Crystal, Symmetry, Theory, Formation enthalpy [eV per atom], lab value
MgNiPdZn, F4̄3m, r2SCAN meta-GGA, -0.38, -
ZrMnIr, Imma, r2SCAN meta-GGA, -0.71, -
Cs2NbI5Br, I4mm, r2SCAN+rVV10, -1.24, -
Hg2SeBrCl, C2/m, r2SCAN+rVV10, -0.52, -
Ti₂NbIr, Ama2, r2SCAN meta-GGA, -0.60, -
V₂Co₂Rh, P4/mbm, r2SCAN meta-GGA, -0.13, -
Ba₂ZnB₂S₆, C2/m, r2SCAN meta-GGA, -1.29, -
RhIr₂Sn₄, C2/m, r2SCAN meta-GGA, -0.28, -
Sr3Al2Bi4, C2/c, r2SCAN+rVV10, -0.70, -
Zn₂MnTe₃, P3m1, r2SCAN+rVV10, -0.53, -
KS2, I-42d, r2SCAN+rVV10, -0.82, K2S4 (phase not stated): formation enthalpy -118.6 kcal/mol
TiIrTe₄, P2/m, r2SCAN+rVV10, -0.49, -
WF5, C2/c, r2SCAN+U+rVV10, -2.67, WF5 (C2/m): formation enthalpy -1457 kJ/mol (alkaline hydrolysis calorimetry)
ZnTeO4, Pnc2, r2SCAN meta-GGA, -1.23, -
KAs₂F₇, P2₁/c, r2SCAN+rVV10, -2.50, -
Sc₅ZrAu₄, P4/mmm, r2SCAN meta-GGA, -0.68, -